DFT results

MACE-MPA-0 (machine-learned potential) gives BaSrSn in Imm2 a G_VRH of 13.11 GPa and an isotropic Young's modulus in the Voigt–Reuss–Hill (VRH) scheme of 32.69 GPa. r2SCAN+rVV10 predicts that CuZnO2 in #99 has an electronic density of states near the Fermi level (within about 0.2 eV) of 0.206 states/eV per atom and an average Fermi velocity of 5.727 10⁵ m/s. PBE predicts that YNbPtZn in #6 (+1% equibiaxial strain in (001), other strain components zero) has an electronic density of states near the Fermi level (within about 0.2 eV) of 0.889 states/eV per atom, an average Fermi velocity of 2.533 10⁵ m/s, an energy difference ΔE with respect to the unstrained lattice of 2.431 meV/atom and a half-trace of the in-plane stress tensor (compression negative) of 2.190 GPa. PBE predicts that Na2WS4 in Fd-3m has a density of 3.377 g/cm3, an average distance from each atom to its closest neighbor of 2.416 Å, a length of lattice vector a of 11.21 Å and an average distance from the S site to the atoms in its nearest-neighbour shell of 2.209 Å. PBE gives half-Heusler LiInGe in F-43m (remark: doubtful) an electronic density of states near the Fermi level (within about 0.2 eV) of 0.039 states/eV per atom. SCAN predicts that VNb2CN2 in #156 (constrained to the VW2CN2 lattice) has an electronic density of states near the Fermi level (within about 0.2 eV) of 0.434 states/eV per atom. MACE-MPA-0 (machine-learned potential) gives Ti2Ir3Pt3B2 in P4mm a V/N of 15 Å^3/atom. WC predicts that α-LiFeO2-type lithium indium oxide (-1.5% (001) biaxial strain) has a calculated Eg^dir of 2.554 eV. PBE predicts that Ga3NO3 in #166 has a V/N of 11 Å^3/atom. SevenNet-l3i5 (machine-learned potential) predicts that MgScAlO4 in #160 (uniaxial strain ε = -1.6% along [11-20]) has a V/N of 11 Å^3/atom. AM05 predicts that BaSrHfNbO6 in #131 has an electronic density of states near the Fermi level (within about 0.4 eV) of 0.225 states/eV per atom. WC predicts that a two-dimensional crystal of HfVS2Se2 has a magnetic moment per atom of 0.2 μB/atom. PBE predicts that a two-dimensional crystal of CuInSe2 (copper indium diselenide) (constrained to the CuInTe2 lattice) has an ionization potential (IP) of 5.3 eV. PBE gives Pt3Fe in Pm-3m (on the lattice of Ni3Fe) a magnetic moment per atom of 0.8 μB/atom. As measured, unstrained Pt3Fe (disordered fcc, Fm-3m) has a saturation moment per atom of 1 μB (disordered by cold working, low temperature). AM05 predicts that IrCoNiSi6 in I4mm (-3% biaxial strain in the (001) plane) has an electronic density of states near the Fermi level (within about 0.2 eV) of 0.267 states/eV per atom. PBEsol predicts that ZrNb2IrSi4 in #6 has an average distance from the Nb site to the atoms in its nearest-neighbour shell of 2.879 Å. PBE gives wurtzite zinc telluride in #186 (+1.6% (0001) biaxial strain) a V/N of 30 Å^3/atom. Experiment gives unstrained ZnTe (P63mc) a volume of 27.59 Å³/atom (diffraction). GFN1-xTB (tight binding) gives 4H-copper (uniaxial strain ε = +1.5% along [11-20]) a lowest zone-center optical phonon frequency (negative if imaginary) of 47.65 1/cm. rev-vdW-DF2 gives PtSSe in P-3m1 (P-3m1 order with 12% unlike pairs) an electronic density of states near the Fermi level (within about 0.4 eV) of 0.203 states/eV per atom. PBEsol predicts that Fe3AlSi in #221 has a formation energy from the elements of 0.5 eV per atom. LDA gives Pb2ScTaO6 (lead scandium tantalate) in #123 (remark: doubtful) a directionally averaged hole effective mass (harmonic mean) of 0.456 mₑ. PBE gives CdCoO2 in R3m (remark: not the ground state; doubtful) an electronic density of states near the Fermi level (within about 0.2 eV) of 0.258 states/eV per atom and a degree of spin polarisation around EF of -85.78 %. PET-MAD-S 1.6 (machine-learned potential) predicts that InScAl2O6 in #14 (+0.5% (001) biaxial strain) has an energy difference ΔE with respect to the unstrained lattice of 0.508 meV/atom and a half-trace of the in-plane stress tensor (compression negative) of 1.452 GPa. rigid-ion Morse (force field) predicts that ordered Ge0.5Si0.5O2 in #5 (12 GPa) has a V/N of 12 Å^3/atom.